## W4MoC5 (space group Cm), at 10 GPa
DFT (r2SCAN) results
lattice constant a: 7.539 Å
cell parameter along the b axis: 2.891 Å
c-axis lattice parameter: 9.824 Å
volumetric mass density: 14.52 g/cm^3
mean nearest-neighbour distance: 2.181 Å
shortest C–X distance (X in the first shell): 2.177 Å

## LaCu2 (space group P6/mmm)
DFT (PBEsol) results
lattice constant a: 4.273 Å
c-axis lattice parameter: 3.746 Å
volumetric mass density: 7.455 g/cm^3
mean nearest-neighbour distance: 2.677 Å
shortest Cu–X distance (X in the first shell): 2.467 Å
longest Cu bond length in the first coordination shell: 2.467 Å
measured: a = 4.346, c = 3.82 Å (300 K, powder X-ray diffraction)

## Ge2SiN4 (space group P2_1/m)
DFT (PBE) results
lattice constant a: 7.944 Å
cell parameter along the b axis: 3.047 Å
c-axis lattice parameter: 7.975 Å
volumetric mass density: 4.537 g/cm^3
mean nearest-neighbour distance: 1.789 Å
interaxial angle β in the conventional cell: 119.6 degrees

## LuTiAl2O6 (space group P4/mmm), at a pressure of 2.5 GPa
DFT (PBE) results
lattice constant a: 5.146 Å
c-axis lattice parameter: 3.637 Å
volumetric mass density: 6.427 g/cm^3
mean nearest-neighbour distance: 1.969 Å
avg. NN distance at the Ti site (12 neighbors): 2.569 Å

## Fe2Ni5 (space group R-3m)
DFT (PBEsol) results
lattice constant a: 2.458 Å
c-axis lattice parameter: 42.53 Å
volumetric mass density: 9.066 g/cm^3
mean nearest-neighbour distance: 2.453 Å
shortest Fe–X distance (X in the first shell): 2.458 Å
longest Fe bond length in the first coordination shell: 2.561 Å

## ErGdMn12P7 (space group P-6)
PBE+U results
lattice constant a: 9.287 Å
c-axis lattice parameter: 3.600 Å

## Cr2O3 (space group R-3c)
DFT (PBEsol) results
lattice constant a: 4.842 Å
c-axis lattice parameter: 13.73 Å
volumetric mass density: 5.432 g/cm^3
mean nearest-neighbour distance: 1.938 Å
shortest O–X distance (X in the first shell): 1.938 Å
longest O bond length in the first coordination shell: 1.997 Å
measured: a = 4.961, c = 13.599 Å, density = 5.21 g/cm³ (corundum)

## InCl3 (space group P-3m1), at a pressure of 12 GPa
DFT (PBEsol) results
lattice constant a: 4.369 Å
c-axis lattice parameter: 4.946 Å
volumetric mass density: 4.492 g/cm^3
mean nearest-neighbour distance: 2.556 Å
mean first-shell distance at the Cl site: 2.839 Å
measured: InCl3 (C2/m) at ambient pressure: density = 3.46 g/cm³ (298 K)